| Formula | Symmetry | Method | Mean atomic volume [Å^3/atom] | measured |
|---|---|---|---|---|
| NaLiTaO₂ | Cm, #8 | PBE | 13 | - |
| FeSi-type OsSi | - | PET-OMat-S+D3(BJ) (machine-learned potential) | 13 | volume 13.22 Å³/atom (diffraction) |